Calculated properties

Task: estimate the HSE06 with spin-orbit coupling result for 1:2 ordered perovskite Ba₃MgTa₂O₉ (geometry optimized with r2SCAN).
Answer: calculated least direct gap 4.94 eV

Task: estimate the G0W0@r2SCAN, plus r2SCAN's shift by spin-orbit coupling result for livingstonite (HgSb₄S₈) (lattice parameters and atomic positions from r2SCAN+rVV10).
Answer: calculated least direct gap 1.88 eV

Task: estimate the PBE result for TaCl₄ (C2/m, #12).
Answer: calculated least direct gap 1.27 eV

Task: estimate the G0W0@HSE06 result for Rb₂CuVS₄ (Fddd, #70) (lattice parameters and atomic positions from r2SCAN+rVV10).
Answer: calculated least direct gap 2.97 eV

Task: estimate the RPBE result for LiSrBO3 (P21/c).
Answer: calculated least direct gap 4.63 eV

Task: estimate the r2SCANh result for Ba₂In₂Se₅ (Pbca, #61) (lattice parameters and atomic positions from r2SCAN+rVV10).
Answer: calculated least direct gap 2.48 eV

Task: estimate the HSEsol result for BaTiSi3O9 (P-6c2).
Answer: calculated least direct gap 5.21 eV

Task: estimate the r2SCANh result for CuSe3Br (Pmna).
Answer: calculated least direct gap 2.13 eV

Task: estimate the vdW-DF2 result for KAsSe₂ (Cc, #9).
Answer: calculated least direct gap 1.31 eV

Task: estimate the PBE0 result for trigonal Li₂ZrF₆.
Answer: calculated least direct gap 10.03 eV

Q: What does PBE0 give for GaMo₄S₈ (F-43m, #216)?
A: The calculated least direct gap is 1.59 eV.

Task: estimate the optB88-vdW result for chalcopyrite ZnSiP2 (I-42d).
Answer: calculated least direct gap 1.42 eV
In the lab, ZnSiP2 (I-42d) shows a smallest direct gap of 2.96 eV (chalcopyrite, 298 K, at Gamma).

Task: estimate the r2SCAN+rVV10 result for K₂CuGa₃Se₆ (C2/c, #15).
Answer: calculated least direct gap 1.66 eV

Q: What does r2SCAN0 give for linnaeite (Co₃S₄)?
A: The calculated least direct gap is 3.37 eV.

Q: What does HSE06 give for orthorhombic SrPbO₃?
A: The calculated least direct gap is 1.52 eV.
In experiments on it, the band gap is 1.76 eV (optical).

Q: What does r2SCAN0 give for BaEr2CuO5 (Pnma) (remark: 4f levels left out)?
A: The calculated least direct gap is 5.27 eV.

Q: What does B3LYP give for Pb₂Nb₂O₃(SeO₃)₄ (C2/c, #15)?
A: The calculated least direct gap is 4.49 eV.

Task: estimate the G0W0@HSE06 result for Ba₂YInTe₅ (Cmc2₁, #36) (lattice parameters and atomic positions from r2SCAN+rVV10).
Answer: calculated least direct gap 1.90 eV
Experimentally, Ba2YInTe5 (Cmc21) has a band gap of 1.36 eV (powder, diffuse reflectance).

Q: What does r2SCANh give for TlTaS3 (Pnma) (on the r2SCAN structure)?
A: The calculated least direct gap is 1.21 eV.
Experimentally, it has an optical gap of 0.78 eV (at an unstated temperature).

Task: estimate the HISS result for CsTbCdSe3 (Cmcm) (on the r2SCAN+rVV10 structure) (remark: 4f levels left out).
Answer: calculated least direct gap 3.51 eV
Experiment gives it a band gap of 2.67 eV (single crystal, (010) face).

Q: What does B3LYP give for DyFeO₃ (Pnma, #62) (remark: 4f levels left out)?
A: The calculated least direct gap is 3.54 eV.
Experiment gives DyFeO3 (Pnma) a band gap of 2.1 eV (nanostructure).

Task: estimate the G0W0@r2SCAN result for RbPb₂Br₅ (I4/mcm, #140) (lattice parameters and atomic positions from r2SCAN+rVV10).
Answer: calculated least direct gap 4.88 eV
In the lab, it shows an optical gap of 3.47 eV (polarized optical absorption edge).

Q: What does TASK give for olivine-type Mg₂GeSe₄ (geometry optimized with r2SCAN)?
A: The calculated least direct gap is 2.61 eV.
Measurements on it find a band gap of 2.02 eV (orthorhombic, single crystal).

Q: What does r²SCAN give for Cu₂CoSnS₄ (I-42m, #121)?
A: The calculated least direct gap is 0.76 eV.

Task: estimate the DD-r2SCANH with spin-orbit coupling result for rock-salt BaTe (Fm-3m) (on the r2SCAN+rVV10 structure).
Answer: calculated least direct gap 2.97 eV

Task: estimate the GLLB-SC result for wurtz-stannite Cu₂MgSiS₄ (geometry optimized with r2SCAN).
Answer: calculated least direct gap 3.83 eV
Experiment gives it a band gap of 3.2 eV (powder, UV/Vis/NIR diffuse reflectance).

Q: What does LAK give for SrCu2O2 (I41/amd)?
A: The calculated least direct gap is 2.19 eV.
Experiment gives it a band gap of 3.3 eV (tetragonal, direct).

Task: estimate the r²SCAN result for Cu2CdSiS4 (Pmn21).
Answer: calculated least direct gap 1.40 eV
As measured, Cu2CdSiS4 (Pmn21) has an optical gap of 2.52 eV (at an unstated temperature, by diffuse reflectance spectroscopy).

Q: What does HSE06 with spin-orbit coupling give for KY(TeO₃)₂ (Pnma, #62) (geometry optimized with r2SCAN)?
A: The calculated least direct gap is 4.23 eV.

Task: estimate the HSE06+D3 result for monoclinic GaTe.
Answer: calculated least direct gap 1.56 eV
Experimentally, it has a band gap of 1.8 eV (layered, 0 K).

Task: estimate the DD-RSH-CAM with spin-orbit coupling result for Pb₂O₃ (P2₁/c, #14) (geometry optimized with r2SCAN).
Answer: calculated least direct gap 2.59 eV

Task: estimate the G0W0@r2SCAN, plus r2SCAN's shift by spin-orbit coupling result for KTaO3 (Pm-3m) (on the r2SCAN structure).
Answer: calculated least direct gap 4.40 eV
Measurements on it find a smallest direct gap of 4.15 eV (295 K, spectroscopic ellipsometry).